Task: estimate the r2SCAN+rVV10 result for 6H-CdI2 in P-3m1.
Answer: density of states effective mass for electrons 1.4 mₑ, conduction band effective density of states Nc at room temperature 4e+19 per cm³, E_CB2 − E_CB1 0.09 eV, hole effective mass mp* 1.5 mₑ, density of states effective mass of holes 5.6 mₑ and valence band effective density of states Nv at room temperature 3.4e+20 per cm³

Q: What does r2SCAN give for Y2Au5Al8Si2 in Cmmm?
A: The K0 is 115 GPa.

Q: What does r2SCAN+U+rVV10 give for Mn3Br7Cl in P3m1?
A: The site-resolved magnetic moment (Mn) is 4.25 μB and the site-resolved magnetic moment (Cl) is 0.10 μB.

Task: estimate the r2SCAN result for La3NiRh in C2/m.
Answer: smallest nickel–nickel separation d_min 2.58 Å, NN La–Ni separation 2.83 Å and NN La–Rh separation 2.84 Å

Q: What does r2SCAN give for Tb5Ru19P12 in P-62m?
A: The product of resistivity and electron mean free path along the least favourable axis is 69.5 ×10⁻¹⁶ Ω m².

Task: estimate the r2SCAN result for CaGeO3 in C2/c.
Answer: atomic volume 14.1 Å^3/atom
Measurements on CaGeO3 (Pnma) find a volume of 10.32 Å³/atom (diffraction).

Q: What does r2SCAN+U shifted to the HSE06 gap give for Na2FeAlSi4O12 in C2?
A: The refractive index in the long-wavelength limit is 1.68, the ε∞ is 2.84, the 589 nm refractive index is 1.71, the long-wavelength Δn is 0.018, the Δn at 589 nm is 0.022 and the Abbe number is 43.

Q: What does r2SCAN+rVV10 give for RbLiHgS2 in I-4m2?
A: The Vzz(Rb) is 0.22 ×10²¹ V/m², the EFG asymmetry (Rb) is 0.00, the magnitude of CQ(Rb) is 0.699 MHz, the highest-frequency Rb NQR line is 0.350 MHz, the Vzz(Li) is -0.041 ×10²¹ V/m² and the EFG asymmetry (Li) is 0.00.

Q: What does r2SCAN give for Ti3MoGa4 in Pmn21?
A: The atomic volume is 15.3 Å^3/atom.

Task: estimate the r2SCAN+rVV10 result for Ca3S2Cl2 in C2/m.
Answer: Vzz(S) -0.42 ×10²¹ V/m², EFG asymmetry (S) 0.04, magnitude of CQ(S) 0.710 MHz, highest-frequency S NQR line 0.355 MHz, Vzz(Cl) 1.97 ×10²¹ V/m² and EFG asymmetry (Cl) 0.01

Q: What does r2SCAN give for Ce2TaMoN6 in P21/c?
A: The lightness in the CIE L*a*b* color space is 72, the CIE 1976 a* coordinate is -1, the b* value is 4 and the CIELAB chroma is 4.

Q: What does r2SCAN+rVV10 give for the 119Sn Mössbauer effect in alpha-CsSnI3?
A: The Sn isomer shift δ (vs. CaSnO3 or SnO2) is 3.78 mm/s and the Mössbauer quadrupole splitting of tin is 0.00 mm/s.

Q: What does r2SCAN give for Li2Ta2O3F6 in P3121?
A: The ΔEf is -3.34 eV per atom.

Q: What does r2SCAN+rVV10 shifted to the HSE06 gap give for C16H30Al2N2O2 in P-1?
A: The optical absorption edge at 1 μm⁻¹ (direct transitions only) is 3.66 eV, the computed blueshift of the absorption onset from the bandgap is 0.05 eV, the optical absorption edge at 10 μm⁻¹ (direct transitions only) is 3.76 eV, the coefficient of direct absorption for 589 nm light is 0.00 per μm and the limiting efficiency of a 0.5-micrometre-thick solar cell based on the direct absorption spectrum is 0.7 %.

Task: estimate the r2SCAN result for La3Y2Co2 in C2/m.
Answer: plasma energy 2.13 eV, root-mean-square Fermi velocity 2.18 ×10⁵ m/s, resistivity–mean free path product (ρλ) 25.8 ×10⁻¹⁶ Ω m², smallest intraband plasma frequency 1.70 eV, maximum plasma energy ħω_p 2.66 eV and resistivity scaling figure of merit ρλ for the best axis 17.3 ×10⁻¹⁶ Ω m²

Q: What does r2SCAN give for Sr2NiBiN in P4/mmm?
A: The density of states at the Fermi level is 0.32 per eV per atom.